Relaxed structures from a DFT study of interstitial Co in CeO2 (Fm-3m)

They can include metastable forms and reference structures, such as a clean host or a free molecule. Learned potentials proposed many of the starting structures, and made any amorphous part.

A periodic cell (Ce20CoO40, charge +5, net moment 2 μB), relaxed in DD-RSH-CAM with forces of up to 0.13 eV/Å left:
61
Lattice="-2.7188 5.4377 8.1565 8.1565 5.4377 2.7188 -8.1565 5.4377 -2.7188" pbc="T T T"
O -6.783 6.787 -1.402
O -4.051 6.838 -1.342
Ce -2.752 2.743 -0.06
Ce -5.426 5.39 -0.059
Ce -0.025 5.461 -0.005
Ce -2.714 8.166 -0.004
O -4.087 4.055 1.28
O -1.367 4.136 1.317
O -7.106 6.794 1.347
O -1.407 6.822 1.35
O 1.32 6.798 1.311
O -4.01 9.523 1.348
O -1.338 9.557 1.35
O 1.379 4.094 1.438
O 4.093 4.127 1.368
O -4.144 6.756 1.362
O 1.349 9.498 1.407
Ce -0.053 2.735 2.441
Co -8.165 8.052 2.598
Ce -2.735 5.423 2.685
Ce 2.786 5.516 2.678
Ce -0.044 8.131 2.71
Ce -5.117 8.178 2.736
Ce -2.689 10.88 2.652
O -6.969 9.168 3.742
O 6.763 6.851 4.013
O -1.124 12.159 4.005
O -1.379 6.729 4.057
O -4.037 6.816 4.084
O 1.349 6.778 4.053
O 4.072 6.787 4.058
O -1.396 9.432 4.099
O 1.359 9.476 4.094
O -9.556 9.609 4.131
O -4.111 9.563 4.073
O -3.974 12.274 4.068
O -1.253 3.919 4.173
O 1.382 3.985 4.185
Ce -0.092 5.63 5.438
Ce 2.743 8.14 5.389
Ce -0.058 10.587 5.439
Ce -2.848 13.663 5.444
Ce -2.76 8.152 5.49
Ce -5.366 10.957 5.484
O -1.263 12.385 6.638
O -6.837 9.58 6.677
O 1.374 12.336 6.69
O 1.398 6.719 6.811
O -4.1 6.773 6.777
O -1.351 6.885 6.77
O -4.1 9.523 6.792
O 1.362 9.529 6.82
O 4.087 9.558 6.765
O -4.066 12.226 6.789
O -1.393 9.551 6.861
Ce -2.713 5.441 8.141
Ce 0.049 8.163 8.209
Ce 2.761 10.853 8.209
Ce -0.135 13.628 8.285
O 4.04 9.508 9.48
O 1.316 12.267 9.496

A periodic cell (Ce20CoO40, charge +5, net moment 4 μB), relaxed in DD-RSH-CAM with forces of up to 0.10 eV/Å left:
61
Lattice="-2.7188 5.4377 8.1565 8.1565 5.4377 2.7188 -8.1565 5.4377 -2.7188" pbc="T T T"
O -6.75 6.766 -1.351
Ce -2.736 2.727 -0.014
Ce -5.417 5.4 -0.043
Ce -0.037 5.435 0.013
Ce -2.724 8.192 -0.005
O -4.069 4.037 1.313
O 1.364 4.049 1.284
O 1.285 6.749 1.336
O -1.345 4.201 1.392
O 4.064 4.161 1.37
O -4.183 6.757 1.355
O -1.448 6.883 1.354
O 4.062 6.89 1.371
O -7.127 6.977 1.444
O -3.973 9.495 1.364
O -1.337 9.61 1.365
O 1.341 9.476 1.459
Ce 0.041 2.8 2.448
Ce -2.705 10.875 2.637
Ce 2.706 5.431 2.74
Ce -2.799 5.51 2.66
Co -8.225 7.924 2.669
Ce -0.067 8.119 2.711
Ce -5.213 8.228 2.685
O -7.094 8.891 3.84
O 1.494 4.183 4.039
O 6.778 6.912 4.047
O -1.116 12.065 4.045
O -1.376 6.602 4.056
O 4.072 6.741 4.094
O -4.052 6.902 4.059
O 1.326 6.901 4.094
O -1.391 9.354 4.097
O -4.171 9.617 4.055
O 1.391 9.567 4.101
O -3.943 12.336 4.095
O -9.602 9.692 4.184
O -1.091 3.727 4.337
Ce -0.017 5.577 5.418
Ce 2.777 8.12 5.393
Ce -2.762 8.131 5.477
Ce -0.006 10.504 5.452
Ce -5.339 10.955 5.508
Ce -2.926 13.737 5.495
O -1.201 12.494 6.615
O -6.837 9.62 6.725
O 1.386 12.147 6.737
O 1.447 6.581 6.807
O -4.086 6.763 6.78
O -1.304 6.939 6.763
O 1.386 9.39 6.809
O -4.091 9.498 6.827
O -1.398 9.603 6.811
O 4.126 9.631 6.801
O -4.028 12.228 6.806
O -6.739 12.308 6.807
Ce -2.701 5.466 8.159
Ce 0.064 8.133 8.19
Ce 2.722 10.907 8.234
Ce -0.121 13.629 8.406
O 3.997 9.52 9.518

A periodic cell (Ce20CoO40, charge +5, net moment 6 μB), relaxed in HSE06 with forces of up to 0.12 eV/Å left:
61
Lattice="-2.7188 5.4377 8.1565 8.1565 5.4377 2.7188 -8.1565 5.4377 -2.7188" pbc="T T T"
O -6.739 6.784 -1.338
Ce -2.738 2.719 -0.017
Ce -5.407 5.395 -0.043
Ce -0.042 5.446 0.007
Ce -2.721 8.188 -0.003
O -4.073 4.054 1.307
O 1.357 4.076 1.282
O -4.191 6.771 1.346
O 1.271 6.768 1.341
O 4.061 4.117 1.376
O -1.359 4.167 1.382
O 4.042 6.84 1.391
O -1.45 6.852 1.363
O -3.973 9.514 1.37
O -1.33 9.58 1.365
O -7.15 6.951 1.466
O 1.355 9.491 1.451
Ce 0.037 2.806 2.447
Ce 2.708 5.423 2.747
Ce -2.782 5.489 2.663
Co -8.237 7.972 2.664
Ce -0.062 8.139 2.719
Ce -5.205 8.222 2.684
Ce -2.684 10.882 2.652
O -7.097 8.928 3.839
O 1.49 4.143 4.035
O -4.043 6.876 4.049
O 6.801 6.877 4.024
O -1.103 12.108 4.021
O -1.379 6.647 4.063
O 4.081 6.767 4.103
O 1.331 6.877 4.093
O -1.402 9.396 4.096
O -4.169 9.595 4.067
O 1.386 9.558 4.104
O -3.947 12.309 4.098
O -9.594 9.656 4.169
O -1.12 3.781 4.301
Ce -0.02 5.586 5.416
Ce 2.775 8.126 5.403
Ce -2.76 8.145 5.473
Ce -0.003 10.54 5.473
Ce -5.347 10.948 5.509
Ce -2.915 13.724 5.49
O -1.201 12.46 6.614
O -6.824 9.575 6.722
O 1.44 6.602 6.804
O -4.094 6.792 6.766
O -1.315 6.909 6.773
O 1.39 9.409 6.822
O -4.09 9.53 6.831
O -1.392 9.581 6.814
O 4.119 9.61 6.789
O 1.393 12.204 6.764
O -6.735 12.268 6.805
O -4.028 12.25 6.814
Ce -2.696 5.457 8.153
Ce 0.061 8.131 8.191
Ce 2.714 10.907 8.215
Ce -0.112 13.6 8.4
O 4.002 9.546 9.513

A periodic cell (Ce20CoO40, charge +4, net moment 5 μB), relaxed in HSE06 with forces of up to 0.12 eV/Å left:
61
Lattice="-2.7188 5.4377 8.1565 8.1565 5.4377 2.7188 -8.1565 5.4377 -2.7188" pbc="T T T"
O -4.188 4.078 -1.367
O -6.809 6.833 -1.371
O -4.106 6.757 -1.354
Ce -2.735 8.11 -0.194
Ce -2.79 2.778 -0.026
Ce -5.519 5.426 -0.021
Ce -0.043 5.463 0.01
O -4.176 4.188 1.345
O -1.318 6.831 1.319
O -3.941 9.621 1.348
O -1.416 4.077 1.359
O 1.331 4.133 1.369
O -6.794 6.761 1.359
O 1.401 6.826 1.381
O 1.207 9.549 1.368
O -3.956 6.989 1.495
O -1.747 9.448 1.464
Ce 0.019 2.779 2.695
Ce -2.746 5.341 2.718
Ce 2.73 5.467 2.664
Ce -5.611 8.074 2.709
Ce 0.119 8.072 2.725
Co -2.748 8.202 2.722
Ce -2.748 11.22 2.718
O -1.535 6.988 3.94
O -3.75 9.452 3.977
O 1.434 4.051 4.074
O -1.318 4.189 4.09
O -4.171 6.835 4.114
O 1.302 6.762 4.077
O 6.808 6.824 4.078
O 4.026 6.929 4.055
O -9.46 9.516 4.083
O -6.7 9.55 4.067
O 1.226 9.488 4.081
O -1.558 9.621 4.09
O -4.144 12.265 4.075
O -1.362 12.366 4.099
Ce 0.025 5.427 5.456
Ce 2.644 8.218 5.459
Ce -5.489 10.922 5.453
Ce -0.066 10.904 5.49
Ce -2.703 13.654 5.462
Ce -2.759 8.11 5.631
O -4.112 12.25 6.741
O -4.101 6.811 6.85
O -1.388 6.758 6.79
O 1.315 6.833 6.807
O -4.165 9.543 6.774
O -1.394 9.5 6.831
O 4.079 9.518 6.797
O 1.333 9.571 6.785
O -1.411 12.228 6.82
O 1.264 12.263 6.774
Ce -2.722 5.483 8.139
Ce 2.707 10.9 8.146
Ce -0.027 8.183 8.156
Ce -0.027 13.613 8.155
O 1.339 9.5 9.482
O 4.111 9.541 9.539
O 1.356 12.228 9.49

A periodic cell (Ce20CoO40, charge +3, net moment 2 μB), relaxed in HSE06:
61
Lattice="-2.7188 5.4377 8.1565 8.1565 5.4377 2.7188 -8.1565 5.4377 -2.7188" pbc="T T T"
O -6.798 6.779 -1.393
O -4.085 6.772 -1.281
Ce -2.618 8.14 -0.156
Ce -2.755 2.701 -0.006
Ce -5.457 5.4 -0.043
Ce -0.001 5.439 0
Ce -0.004 10.84 0.001
O -4.147 4.085 1.327
O 1.357 4.063 1.327
O -6.695 6.773 1.342
O -1.255 6.806 1.26
O -1.259 9.459 1.264
O -1.374 4.03 1.401
O 4.072 4.069 1.439
O 1.433 6.772 1.386
O 1.431 9.51 1.386
O -3.793 6.943 1.637
O -3.797 9.34 1.637
Ce 0.053 2.702 2.697
Ce -2.717 5.227 2.72
Ce 2.699 5.44 2.673
Co -2.721 8.142 2.723
Ce 0.134 8.138 2.652
Ce -2.72 11.056 2.722
Ce -5.572 8.142 2.79
O -1.643 6.943 3.805
O -1.643 9.34 3.808
O 4.007 6.758 4.046
O -4.064 12.25 4.041
O -1.289 4.087 4.115
O 1.461 4.07 4.061
O 1.259 6.773 4.101
O 6.783 6.805 4.118
O -9.529 9.498 4.108
O -6.87 9.51 4.058
O 1.259 9.506 4.101
O -1.289 12.195 4.115
O -4.18 6.821 4.18
O -4.18 9.472 4.181
Ce -5.434 10.843 5.444
Ce -2.68 13.578 5.446
Ce 0.02 5.402 5.486
Ce 2.664 8.143 5.468
Ce 0.02 10.879 5.487
Ce -2.819 8.142 5.6
O -1.352 6.774 6.725
O -1.352 9.507 6.725
O -4.069 12.217 6.722
O 1.361 6.779 6.835
O -6.783 9.497 6.773
O 1.362 9.502 6.835
O 4.093 9.476 6.762
O -1.373 12.222 6.826
O 1.288 12.21 6.776
O -4.086 6.778 6.877
O -4.086 9.502 6.878
Ce 0.002 8.143 8.159
Ce 2.721 10.876 8.162
Ce 0 13.577 8.16
O 4.088 9.502 9.441
O 1.375 12.22 9.492

A periodic cell (Ce20CoO40, charge +5, net moment 2 μB), relaxed in DD-RSH-CAM:
61
Lattice="-2.7188 5.4377 8.1565 8.1565 5.4377 2.7188 -8.1565 5.4377 -2.7188" pbc="T T T"
O -6.782 6.786 -1.406
O -4.058 6.824 -1.34
Ce -2.751 2.743 -0.058
Ce -5.426 5.386 -0.059
Ce -2.715 8.165 -0.004
O -4.088 4.061 1.282
O -1.368 4.127 1.315
O -7.083 6.786 1.347
O -1.4 6.815 1.343
O 1.322 6.8 1.318
O -1.339 9.551 1.349
O 1.378 4.098 1.428
O 4.09 4.112 1.37
O -4.135 6.759 1.36
O -4 9.532 1.359
O 1.348 9.509 1.41
Ce -0.048 2.734 2.439
Co -8.16 8.052 2.609
Ce -2.733 5.418 2.681
Ce 2.783 5.509 2.683
Ce -0.044 8.133 2.706
Ce -5.115 8.174 2.737
Ce -2.683 10.886 2.658
O -6.955 9.209 3.724
O 6.763 6.846 4.02
O -1.104 12.171 4.019
O -1.387 6.738 4.055
O -4.048 6.8 4.087
O 1.343 6.776 4.055
O 4.07 6.792 4.059
O -1.395 9.441 4.099
O 1.357 9.469 4.099
O -9.553 9.584 4.126
O -4.102 9.552 4.075
O -3.969 12.264 4.07
O -1.253 3.927 4.171
O 1.394 3.98 4.169
Ce -0.091 5.634 5.43
Ce 2.743 8.14 5.39
Ce -0.058 10.586 5.443
Ce -2.856 13.662 5.446
Ce -2.763 8.148 5.493
Ce -5.373 10.954 5.478
O -6.838 9.569 6.678
O -1.291 12.359 6.657
O 1.346 12.425 6.699
O 1.399 6.737 6.809
O -4.102 6.782 6.78
O -1.351 6.865 6.767
O -4.101 9.529 6.788
O 1.361 9.548 6.827
O 4.088 9.547 6.76
O -4.082 12.231 6.783
O -1.391 9.53 6.857
Ce -2.716 5.437 8.139
Ce -2.743 10.902 8.141
Ce 0.051 8.158 8.21
Ce 2.759 10.852 8.204
Ce -0.134 13.621 8.29
O 4.038 9.515 9.475
O 1.317 12.253 9.497

A periodic cell (Ce20CoO40, charge +4, net moment 1 μB), relaxed in DD-RSH-CAM with forces of up to 0.17 eV/Å left:
61
Lattice="-2.7188 5.4377 8.1565 8.1565 5.4377 2.7188 -8.1565 5.4377 -2.7188" pbc="T T T"
O -4.176 4.06 -1.372
O -4.093 6.735 -1.354
O -6.8 6.858 -1.371
Ce -2.711 8.112 -0.201
Ce -2.796 2.776 -0.026
Ce -5.526 5.415 -0.03
Ce -0.05 5.466 0.003
O -4.182 4.196 1.338
O -1.304 6.802 1.302
O -1.428 4.057 1.374
O 1.321 4.157 1.36
O -6.789 6.754 1.365
O 1.406 6.846 1.377
O -1.738 9.443 1.446
O -3.993 9.621 1.382
O 1.23 9.569 1.371
O -3.945 7.005 1.507
Ce 2.713 5.483 2.64
Ce 0.021 2.779 2.693
Ce -2.748 5.329 2.718
Ce -5.625 8.058 2.716
Ce 0.121 8.072 2.71
Co -2.753 8.212 2.729
Ce -2.742 11.218 2.717
O -1.543 7 3.929
O -3.759 9.459 4.002
O 1.442 4.046 4.067
O -1.31 4.196 4.094
O -4.189 6.82 4.134
O 1.296 6.759 4.066
O 6.819 6.812 4.083
O 4.036 6.931 4.057
O -9.468 9.494 4.085
O 1.218 9.48 4.087
O -6.718 9.564 4.063
O -1.544 9.616 4.076
O -4.147 12.254 4.068
O -1.369 12.367 4.095
Ce -5.482 10.932 5.448
Ce 0.036 5.417 5.463
Ce 2.647 8.219 5.462
Ce -0.057 10.909 5.507
Ce -2.701 13.654 5.46
Ce -2.773 8.114 5.64
O -4.11 12.275 6.733
O -1.399 6.735 6.793
O 1.312 6.851 6.804
O -1.38 9.475 6.818
O 4.093 9.503 6.783
O -4.155 9.565 6.788
O 1.344 9.588 6.792
O -1.418 12.208 6.817
O 1.251 12.276 6.773
O -4.102 6.834 6.861
Ce -2.728 5.486 8.146
Ce 2.714 10.901 8.147
Ce -0.019 8.183 8.158
Ce -0.027 13.615 8.154
O 1.332 9.481 9.502
O 4.104 9.566 9.526
O 1.36 12.21 9.486

A periodic cell (Ce20CoO40, charge +2, net moment 3 μB), relaxed in DD-RSH-CAM:
61
Lattice="-2.7188 5.4377 8.1565 8.1565 5.4377 2.7188 -8.1565 5.4377 -2.7188" pbc="T T T"
O -6.808 6.794 -1.352
O -4.073 4.081 -1.346
O -4.074 6.793 -1.346
Ce -2.74 2.703 0.004
Ce -5.415 5.438 0.028
Ce -0.142 5.438 -0.01
Ce -2.74 8.174 0.003
Ce -0.026 10.876 0.026
O 1.407 4.136 1.305
O 1.403 6.744 1.303
O -4.083 4.077 1.374
O -1.377 4.069 1.352
O -6.785 6.805 1.359
O -4.083 6.8 1.373
O -1.376 6.806 1.352
O -4.088 9.508 1.379
O -1.371 9.515 1.359
O 1.35 9.52 1.366
Ce 0 2.736 2.7
Ce -2.719 5.438 2.721
Ce -5.437 8.141 2.743
Ce 0 8.14 2.699
Ce -2.719 10.876 2.722
Ce 2.707 5.439 2.864
O -1.355 4.077 4.07
O 1.347 4.072 4.085
O -4.061 6.807 4.091
O -1.355 6.8 4.07
O 1.349 6.806 4.084
O 4.068 6.808 4.099
O 6.786 6.799 4.077
O -9.52 9.522 4.071
O -6.786 9.521 4.077
O -4.067 9.515 4.086
O -1.349 9.506 4.064
O 1.37 9.509 4.078
O -4.067 12.237 4.084
O -1.349 12.245 4.064
Ce 0.012 10.876 5.298
Ce -0.023 5.439 5.415
Ce -2.698 8.174 5.44
Ce -5.412 10.877 5.417
Ce -2.698 13.578 5.44
Ce 2.718 8.174 5.463
O -4.076 6.806 6.813
O -1.365 6.796 6.789
O 1.369 6.794 6.796
O -4.081 9.509 6.787
O 4.095 9.508 6.81
O -1.299 9.575 6.848
O -4.082 12.243 6.789
O -1.303 12.184 6.845
O 1.315 9.571 6.859
O 1.312 12.179 6.857
Ce 0 8.013 8.161
Co 0 10.876 8.159
Ce 2.861 10.876 8.173
Ce 0 13.739 8.158
O 4.082 9.509 9.529
O 1.303 9.569 9.474
O 1.299 12.178 9.471

A periodic cell (Ce20CoO40, charge +4, atomic moments summing to 1 μB), relaxed in r2SCAN with forces of up to 0.10 eV/Å left:
61
Lattice="-2.7188 5.4377 8.1565 8.1565 5.4377 2.7188 -8.1565 5.4377 -2.7188" pbc="T T T"
Ce -8.14 5.44 -2.702
O -6.71 6.767 -1.313
Ce -2.69 2.699 0.001
Ce -5.379 5.399 -0.033
Ce -0.003 5.395 0.035
Ce -2.691 8.19 0.001
O -4.048 4.067 1.293
O 1.38 4.052 1.276
O -4.113 6.794 1.331
O -1.392 6.803 1.349
O 1.327 6.764 1.315
O -3.941 9.534 1.39
O -1.302 9.527 1.366
O 1.397 9.491 1.444
O -1.335 4.114 1.458
O -6.884 7.037 1.49
Ce 0.099 2.754 2.562
Ce -2.778 5.489 2.643
Ce 2.76 5.441 2.705
Co -8.129 7.709 2.721
Ce -0.005 8.096 2.691
Ce -5.261 8.224 2.668
Ce -2.655 10.866 2.725
O -7.161 9.058 3.705
O 1.54 4.193 3.951
O -1.395 6.591 4.062
O -4.13 6.827 4.071
O 4.134 6.784 4.085
O 6.83 6.819 4.12
O 1.363 6.863 4.085
O -1.39 9.345 4.061
O 1.424 9.518 4.071
O -4.136 9.563 4.114
O -3.971 12.266 4.089
O -9.64 9.634 4.207
O -1.124 12.108 4.264
O -0.942 3.619 4.454
Ce 0.027 5.505 5.436
Ce 2.803 8.091 5.406
Ce 0.029 10.481 5.439
Ce -2.748 8.092 5.471
Ce -5.324 10.926 5.515
Ce -2.841 13.663 5.491
O 1.18 12.108 6.615
O -6.768 9.551 6.702
O -1.218 12.476 6.668
O 1.451 6.588 6.812
O -4.077 6.783 6.793
O -1.308 6.863 6.791
O 1.447 9.344 6.816
O -1.367 9.517 6.806
O 4.192 9.563 6.763
O -6.708 12.242 6.808
O -3.986 12.23 6.827
O -4.054 9.504 6.864
Ce 0.063 8.094 8.184
Ce 2.711 10.866 8.153
Ce -0.046 13.627 8.315
O 1.357 9.527 9.51
O 3.998 9.535 9.488
O 1.382 12.258 9.475
